At the PBEsol level, rhombohedral Co4CuSc3 in R-3m, No. 166 shows an electronic density of states near the Fermi level (within about 0.2 eV) of 0.792 states/eV per atom.
At the HSE06+D3 level, tetragonal C2HgN2 in I-42d, No. 122 (at a pressure of 4 GPa) shows a calculated energy gap of 5.84 eV.
According to HSE06, rhombohedral Br6PtSr in R-3, No. 148 has an atomic volume of 31.5 A^3/atom.
At the GW (G0W0@HSE06) level, trigonal Cl6CsHgIn in P312, No. 149 shows a calculated energy gap of 5.61 eV.
According to evGW@r²SCAN, triclinic Cu2HPSe4 in P1, No. 1 has a calculated Eg (direct) of 1.229 eV.
At the rev-vdW-DF2 level, trigonal Se6SnVZr in P3m1, No. 156 shows a magnetic moment per atom of 0.12 μB/atom.
At the rev-vdW-DF2 level, CF5NS2 in P-1 (-1% biaxial strain in the (100) plane) shows a strain energy of 0.213 meV per atom and a mean in-plane stress σ∥ (positive = tensile) of -0.164 GPa.
According to PBEsol, rhombohedral C2N3Si3Ta2 in R3m, No. 160 (at a pressure of 16 GPa) has an electronic density of states near the Fermi level (within about 0.2 eV) of 0.185 states/eV per atom.
At the PBEsol level, CrWF6 in R-3 (remark: doubtful: a missing or small moment may come from starting with too little spin, or none) shows a magnetic moment per atom of 0.40 μB/atom.
According to PBEsol, hexagonal AlC2HfW2 in P63/mmc, No. 194 has a formation energy of -0.42 eV/atom.
At the PET-MAD-S 1.6+D3(BJ) (machine-learned potential) level, trigonal AsITe in P3m1, No. 156 shows an elastic constant C44 of 11.38 GPa and a νH of 0.245.
According to PBEsol, trigonal C8Si5W3 in P3m1, No. 156 has an atomic volume of 11.3 A^3/atom.
At the TM level, cubic BaBiN3 in Pm-3m, No. 221 (fixed BaBiO3 cell) shows an electronic density of states near the Fermi level (within about 0.2 eV) of 1.141 states/eV per atom.
According to HSE06+BSE, Ba3Sc4O9 in R-3 (-3% biaxial strain in the (0001) plane, other dimensions held) has a lowest direct exciton binding energy of 0.521 eV and a n_BSE(589 nm) of 2.184.
According to r2SCAN, orthorhombic Al6Co2CuRh2Ru in Pmm2, No. 25 has a formation energy of -0.74 eV/atom.
At the r2SCAN level, orthorhombic rhodium monoarsenide in Pnma, No. 62 (uniaxially strained by +1.6% along [001], zero transverse strain) shows an electronic density of states near the Fermi level (within about 0.2 eV) of 0.450 states/eV per atom and an applied uniaxial stress (σ > 0 for tension) of 3.559 GPa.
According to HSE06, rhombohedral GaMn3Se8V in R3m, No. 160 (+0.5% equibiaxial strain in (0001)) (remark: doubtful) has a magnetic moment per atom of 0.54 μB/atom.
At the PBEsol level, orthorhombic B4Co2Mn in Immm, No. 71 (parallel spins) shows a magnetic moment per atom of 0.22 μB/atom.
At the PET-MAD-S 1.6 (machine-learned potential) level, tetragonal InLa2Pt4Sn3 in P-4m2, No. 115 (remark: without LO-TO splitting) shows a top zone-centre optical mode of 192 cm^-1.
According to r2SCAN, monoclinic B4Fe3Mn in C2/m, No. 12 has an electronic density of states near the Fermi level (within about 0.4 eV) of 0.422 states/eV per atom, a spin polarization near the Fermi level of -34.53 %, a highest spin magnetic moment among all atomic sites of 2.440 Bohr magnetons and a relative energy vs. Pmm2 ordering of -1.759 meV per atom.
At the optB88-vdW level, Ca2Rh in Pnma shows an atomic volume of 24.8 A^3/atom.
According to HSE06, wurtzite beryllia in P63mc, No. 186 (uniaxially strained by -1.2% along [1-100]) has a calculated Eg (direct) of 9.690 eV, a directional harmonic mean hole mass ⟨1/mh*⟩⁻¹ of 0.982 m_e, a strain energy of 1.364 meV per atom and an applied uniaxial stress (σ > 0 for tension) of -5.090 GPa. When unstrained BeO (P63mc) is measured, the band gap is 10.6 eV.
According to WC, orthorhombic HfO8W3 in C222, No. 21 (remark: doubtful: it includes the strain energy of another functional's geometry) has a formation energy of -2.24 eV/atom.
According to HSEsol, tetragonal Cu3NbV2 in P4/mmm, No. 123 has a calculated energy gap of 0.00 eV.
According to PBEsol, Sc3SnP2 in P63/mmc has an elastic constant C33 of 156.4 GPa, an elastic constant C44 of 69.32 GPa, a νH of 0.236, a longitudinal wave velocity of the polycrystalline aggregate of 6.090 km s⁻¹, a transverse sound velocity vt of the polycrystalline aggregate of 3.579 km s⁻¹ and a Debye temperature from elastic constants of 434.4 K.
According to HSE06, orthorhombic FNb2O7Sb in Cmmm, No. 65 has a calculated energy gap of 3.20 eV.
According to PBEsol, tetragonal ordered SrNiGe0.5Si0.5 in P4mm, No. 99 has an atomic volume of 22.8 A^3/atom.
According to r2SCAN, 4H hexagonal elemental silver has an atomic volume of 17.3 A^3/atom. As measured, it has a volume of 18.04 Å³/atom (diffraction).
According to HSE06, hexagonal vanadium(II) selenide in P63/mmc, No. 194 ((10-10) in-plane biaxial strain of +2.4%, no out-of-plane cell relaxation) (remark: not the ground state) has a highest spin magnetic moment among all atomic sites of 2.754 Bohr magnetons.
At the EAM (force field) level, rhombohedral AuPd4 in R-3m, No. 166 shows an incompressibility of 185 GPa.
At the HSE06 level, orthorhombic AsSc5Se4 in Immm, No. 71 shows an atomic volume of 20.2 A^3/atom.
According to RPA@r²SCAN, trigonal MoS2Te2Zr in P3m1, No. 156 has a formation energy of -0.86 eV/atom.